Calculated properties

With r²SCAN+rVV10, we obtain for Bi2SnSe4 [R-3m] a magnetic moment per atom of 0.00 μB/atom.

With DFT (r2SCAN), we obtain for BaRh3Sn2 (21-31) [P6/mmm] a surface energy per unit area of 1.23 J/m2.

Calculations on BaZnO2 [P3121] with AFQMC on cohesion (with the RPA's size correction) yield an E_coh (AFQMC) of 4.468 eV/atom and a relative correlation contribution to the cohesive energy of 40 %.

Calculations on zincblende GaSb with r²SCAN+rVV10 yield a shear modulus of 34.9 GPa and a Young's modulus of elasticity of 86.7 GPa. In the lab, GaSb (F-43m) shows a shear modulus of 34 GPa (polycrystal, 298 K) and a Young's modulus of 88 GPa (zincblende, isotropic polycrystal average).

With r²SCAN+rVV10, we obtain for KSnCl3 (211) [Pm-3m] (remark: perhaps lowered by a distortion) a surface energy per unit area of 0.02 J/m2.

Calculations on Cs3HSe2O8 phase III with DFT (r2SCAN) yield a shear modulus of 10 GPa and a Young's modulus of elasticity of 27 GPa.

Calculations on half-Heusler ScPdBi [F-43m] with the relaxation of a second structure type (r²SCAN) yield a DFT bandgap change ΔEg on going to the ZrBeSi-type phase of -0.25 eV and a ΔV/V for the transformation to the ZrBeSi structure type of -7.5 %.

With DFT (r2SCAN), we obtain for Cs2MoCl6 [I4/mmm] a bulk modulus of 12 GPa.

With DFT (r2SCAN), we obtain for Cu2CdGeTe3Se [Cm] a ρ of 5.91 g/cc, an energy relative to the most stable decomposition products of 23 meV atom⁻¹ and a cohesive energy per atom of 3.03 eV/atom.

Calculations on KSnSb [P63mc] with hybrid DFT (HSE06) yield a calculated VBM–CBM gap of 0.70 eV. In experiments on it, the optical gap is 0.54 eV (from a Tauc plot for an indirect gap, at an unstated temperature, by diffuse reflectance).

Calculations on CaAl12O19 [P63/mmc] with hybrid DFT (HSE06) yield a calculated smallest direct gap of 6.39 eV.

Calculations on Ni2O(PO4) [I41/amd] with DFT (r2SCAN) (remark: the magnetic order is undecided) yield a maximum magnetic moment on an individual atom of 1.40 Bohr magnetons, a magnetic polarization J of 0.00 T, a magnitude of the spin polarisation P at the Fermi energy of 0.00 % and an energy by which FM order is favored over the best competing order of -6 meV per magnetic atom.

With HSE06+D3, we obtain for Ag2ZnSiTe4 [I-4] a cell volume per atom of 28.4 Å³/atom.

Calculations on LiH [Fm-3m] with DFT (r2SCAN) yield a magnetic moment per atom of 0.00 μB/atom.

With r²SCAN+rVV10, we obtain for NaAgCdS2 [P2/m] a bulk modulus of 44 GPa.

With r²SCAN+rVV10, we obtain for Ag2I3Cl (-111) [P-1] a surface energy per unit area of 0.20 J/m2.

With r²SCAN0, we obtain for Sr3Ga2O6 [R-3] an enthalpy of formation of -2.64 eV/atom.

Calculations on the (001) surface of SrB2O4 [Pbcn] with DFT (r2SCAN) yield an ionisation energy of 6.18 eV.

Calculations on CuMg2O3 [Immm] with r²SCAN+U yield a magnetic moment per atom of 0.00 μB/atom.

With r²SCAN+rVV10, we obtain for Cd2SnGeP4 [I-4] a magnetic moment per atom of 0.00 μB/atom.

With the RPA on a reaction (on r²SCAN's orbitals, with some energies from r²SCAN), we obtain for Cs3Mg2H7 [P21/m] (reaction: emptying_H2) (remark: from its rivals) a RPA H2 removal energy averaged over the entire H2 content of 1.22 eV per molecule.

With DFT (r2SCAN), we obtain for Ti4TaRe [C2/m] (remark: the magnetic order is undecided) a maximum magnetic moment on an individual atom of 0.19 Bohr magnetons, a magnetic polarization J of 0.00 T, a magnitude of the spin polarisation P at the Fermi energy of 0.00 % and an energy by which FM order is favored over the best competing order of -1 meV per magnetic atom.

With r²SCAN+rVV10, we obtain for CaPtSb (101) [Pnma] an E_vac − EF of 3.18 eV.

With r²SCAN+rVV10, we obtain for MnTeS [P3m1] a maximum magnetic moment on an individual atom of 3.37 Bohr magnetons, a magnetic polarization J of 0.55 T, a magnitude of the spin polarisation P at the Fermi energy of 68 % and an energy by which FM order is favored over the best competing order of 38 meV per magnetic atom.